## ordered AlSb0.75As0.25 (P-43m)
DFT-PBEsol results
heat of formation: -0.2 eV atom⁻¹

## K2NaAsCl6 (Fm-3m), at 1 GPa
GW (G₀W₀@PBE) results
calculated energy band gap: 4.9 eV

## LaPt3B (P6/mmm)
DFT-PBE results
DOS near E_F (about ±0.2 eV): 0.421 states/eV per atom

## PtRu3SiGe3 (Pm)
SevenNet-l3i5 (machine-learned potential) results
volume: 15 Å³/atom

## fluorite-type SnO2 (Fm-3m)
rSCAN results
calculated energy band gap: 0.8 eV
measured: SnO2 (P42/mnm): band gap = 3.6 eV (bulk)

## Sc2Te2Se (I-4m2)
DFT-PBEsol results
DOS near E_F (about ±0.2 eV): 0.241 states/eV per atom

## B2 LuIr (Pm-3m)
PET-OMAD-S (machine-learned potential) results
volume: 18 Å³/atom
measured: volume = 18.50 Å³/atom (diffraction)

## TiTaNbIr9 (P4mm)
MACE-MPA-0 (machine-learned potential) results
remark: without LO-TO splitting
maximum zone-center phonon frequency (no LO-TO splitting): 227 1/cm

## NiCu2Al (R-3m)
EAM (force field) results
bulk modulus B_0: 77 GPa

## ordered Cd0.2Zn0.8S0.2Se0.8 (Imm2)
PBEsol+D3 results
volume: 23 Å³/atom

## HfSnS2Se2 (P3m1), at 2 GPa
MACE-MPA-0+D3(BJ) (machine-learned potential) results
lowest zone-center optical phonon frequency (negative if imaginary): 26.85 1/cm

## MnMgSSe, 2D sheet, on the lattice of MnFeSSe
DFT-PBEsol results
net spin moment: 1.1 μB/atom

## lithium niobate (LiNbO3) (C2/m)
DFT (LDA) results
remark: doubtful
directionally averaged hole effective mass (harmonic mean): 1.377 mₑ

## GeSn8C (Imm2)
DFT-PBEsol results
DOS near E_F (about ±0.2 eV): 0.203 states/eV per atom

## CuAu-ordered Ga2PAs (P-4m2), +1% biaxial strain in the (001) plane
DFT-PBE results
(001) out-of-plane strain: -0.835 %

## sodium thallide (NaTl) (Fd-3m)
DFT-PBE results
volume: 28 Å³/atom
measured: volume = 26.19 Å³/atom (diffraction)

## ordered PdNiGe0.5Si1.5 (Pm), +1.5% biaxial strain in the (010) plane
DFT-r2SCAN results
unit cell dimension a: 5.527 angstrom
b: 3.334 angstrom
c-axis lattice parameter: 6.016 angstrom
density ρ: 7.296 g/cm³
mean NN distance: 2.366 angstrom
shortest Ge–neighbor distance in the first coordination shell: 2.418 angstrom

## ScZnInO4 (R3m), +3% shear strain between [0001] and [1-100]
DFT-PBE results
calculated direct gap E_g,dir: 1.707 eV

## TiNb2MoN4 (P3m1), -0.5% biaxial strain in the (11-20) plane
DFT-r2SCAN results
volume: 10 Å³/atom

## AuCuSn2 (Imm2), +2% biaxial strain in the (010) plane
SevenNet-0 (machine-learned potential) results
ΔE vs. the undeformed cell: 4.619 meV per atom
mean biaxial stress (tension positive): 1.713 GPa

## Zn4S3O (Cm), -2.4% biaxial strain in the (010) plane
PBE+D3(BJ) results
directionally averaged hole effective mass (harmonic mean): 0.403 mₑ
ΔE vs. the undeformed cell: 8.437 meV per atom
mean biaxial stress (tension positive): -3.092 GPa

## Hf2TiSiO8 (Cmm2), +2% biaxial strain in the (100) plane
DFT-PBEsol results
calculated energy band gap: 2.1 eV

## anatase titanium dioxide
Buckingham (force field) results
energy relative to the Pnma phase: -242.8 meV per atom

## YZn3C2 (P6/mmm)
PET-OMat-S (machine-learned potential) results
lowest zone-center optical phonon frequency (negative if imaginary): -294.7 1/cm

## LaRu3Si2 (P6/mmm), +4.5% biaxial strain in the (0001) plane
DFT-PBEsol results
calculated energy band gap: 0.0 eV
measured: unstrained LaRu3Si2 (phase not stated): band gap = 0 eV (a metal, no gap)

## NiAg (R-3m), at 1.5 GPa
PW91 results
calculated energy band gap: 0.0 eV

## zinc-blende aluminum antimonide, +4.5% biaxial strain in the (111) plane, other dimensions held
DFT-PBEsol results
ΔE vs. the undeformed cell: 43.67 meV per atom
mean biaxial stress (tension positive): 4.824 GPa

## fluorite-type cobalt disilicide (Fm-3m), +1.6% biaxial strain in the (001) plane
PET-MAD-S 1.6 (machine-learned potential) results
remark: without LO-TO splitting
maximum zone-center phonon frequency (no LO-TO splitting): 334 1/cm

## Ni3AgAl4 (Cmmm)
DFT-PBEsol results
distance from Ni to its farthest first-shell neighbor: 3.113 angstrom

## GeSiN2O (Cm), +3% biaxial strain in the (001) plane, other dimensions held
DFT-PBE results
remark: doubtful
ΔE vs. the undeformed cell: 21.06 meV per atom

## InSbS4 (Cmmm), at 4 GPa
optB88-vdW results
remark: doubtful
DOS near E_F (about ±0.2 eV): 0.173 states/eV per atom

## Cd2AsCl (P3m1), -1.2% biaxial strain in the (0001) plane
DFT-PBE results
remark: without LO-TO splitting
maximum zone-center phonon frequency (no LO-TO splitting): 217 1/cm